wurtzite SiGe (space group No. 186), uniaxial [1-100] strain of -1.5% / DFT (LDA) / lowest Γ-point phonon frequency excluding acoustic modes (imaginary reported as negative) 71.41 cm^-1
Sb2SSeI2, two-dimensional (2D) nanosheet, biaxially strained in plane by +3% / PBE+D3 (remark: doubtful) / reciprocal of the direction-averaged inverse hole effective mass 3.653 m_0
β-NaS, biaxially strained by +3% in the (0001) plane, cell otherwise fixed / DFT-PBE / CBM effective mass 0.57 m_0
cadmoindite (CdIn2S4) / DFT (LDA) / V/N 22.5 Å³/atom; vs measured: volume = 22.48 Å³/atom (diffraction)
IrAl5 (space group No. 167) / DFT-PBEsol / density of states within about 0.4 eV of the Fermi energy 0.412 states/eV per atom
Li2CrTe2 (space group No. 115) / DFT-PBEsol / density of states within about 0.2 eV of the Fermi energy 0.394 states/eV per atom / spin polarization ratio near the Fermi energy 100 % / largest on-site spin moment 4.214 Bohr magnetons
HfZr3Se8 (space group No. 115), at 1.5 GPa / GFN1-xTB (tight binding) / calculated lowest direct band-gap energy E_dir 0.482 eV
Li5F3Cl2 (space group No. 166) / hybrid DFT (HSE06) / calculated bandgap 6.24 eV
WMoO6 (space group Amm2) / DFT (r2SCAN) (remark: doubtful) / reciprocal of the direction-averaged inverse hole effective mass 1.694 m_0
rock-salt AgBr (space group Fm-3m) / PET-OMat-S (machine-learned potential) / polycrystalline P-wave velocity 2.845 km/s / polycrystalline transverse sound velocity 1.204 km/s / Debye temperature from elastic constants 138.9 K; vs measured: longitudinal speed of sound = 2.9 km/s, Debye temperature = 144 K (298 K, calorimetric, fitted to room-temperature data)
4H-SiC, +0.75% biaxial strain parallel to (0001) / GW (G0W0@PBE) / calculated bandgap 3.06 eV; vs measured: unstrained SiC (4H, P63mc): band gap = 3.26 eV (indirect)
orthorhombic NiSi (space group No. 62), biaxially strained by +2.4% in the (001) plane, cell otherwise fixed / DFT-PBE / density of states within about 0.2 eV of the Fermi energy 0.286 states/eV per atom / E_strained − E_unstrained 16.03 meV atom⁻¹ / avg. in-plane stress (+ = tension) 8.423 GPa
BiScO3 (space group No. 62), uniaxial [100] strain of -1.5% / DFT-PBEsol / reciprocal of the direction-averaged inverse hole effective mass 1.886 m_0 / E_strained − E_unstrained 1.807 meV atom⁻¹ / σ_uniaxial (tensile > 0) -2.791 GPa
GeSiO4 (space group No. 82) / MS2 (remark: doubtful) / reciprocal of the direction-averaged inverse hole effective mass 5.476 m_0
Pt, +2.4% biaxial strain parallel to (111) / DFT (LDA) / calculated bandgap 0.00 eV; vs measured: unstrained Pt (Fm-3m): band gap = 0 eV (a metal, no gap)
BaCaTi2O6 (space group No. 38), biaxially strained by +2% in the (001) plane, cell otherwise fixed / PET-OMAD-S (machine-learned potential) / E_strained − E_unstrained 10.85 meV atom⁻¹ / avg. in-plane stress (+ = tension) 6.830 GPa